Computed values

At the r2SCAN+U level, monoclinic FeO (No. 15) shows a largest altermagnetic band splitting of 0.24 eV, an average AM spin splitting of 0.036 eV and an energy of the lowest non-altermagnetic order relative to the lowest altermagnetic order of 4.8 meV per magnetic atom.
According to the learned potential PET-MAD (on structures that the potential relaxed and DFT didn't), hexagonal NaNbO₂ (No. 194) (ion: Na, by: vacancy) has a Na vacancy migration barrier from a machine-learned potential of 0.92 eV.
According to GGA-PBEsol, orthorhombic CsLaTe₃Zn (No. 63) has a net spin moment of 0.00 μB/atom.
At the r²SCAN level, rhombohedral N₇Na₉W₂ (No. 146) shows a mean atomic volume of 17.0 Å³/atom.
At the r²SCAN level, Sr2FeH5 (I4/mmm) shows a formation energy from the elements of -0.45 eV per atom.
At the r²SCAN level, NaErO2 (C2/c) shows a volumetric mass density of 7.04 g/cm³ and a ΔE vs. competing phases of -133 meV per atom.
At the HSE06 level, tetragonal Ca₃O₇Ti₂ (No. 139) shows a computed band gap of 3.43 eV. In the lab, Ca3O7Ti2 (Cmc21) shows a band gap of 3.94 eV (single crystal, 300 K, optical absorption).
According to r2SCAN linear response, Monte Carlo, monoclinic Sc₂Te₄V (No. 8) has an antiferromagnetic ordering temperature T_N from linear-response exchange parameters of 26 K.